Computed values

CuBS2 [I-42d], Bi substituting for Cu, 1 in 8 by HSE06 hybrid DFT (remark: doubtful: the moment doesn't fit the electron count, so bands are partly filled on this k-mesh) -> theoretical largest gap near EF 0.692 eV, theoretical gap between the highest occupied and lowest unoccupied levels 0.000 eV, net μ_spin per cell 1.5 μB, largest atomic spin magnetic moment 0.394 μB; vs experiment: CuBS2 (I-42d): optical gap = 3.61 eV (at an unstated temperature, by diffuse reflectance, on a powder)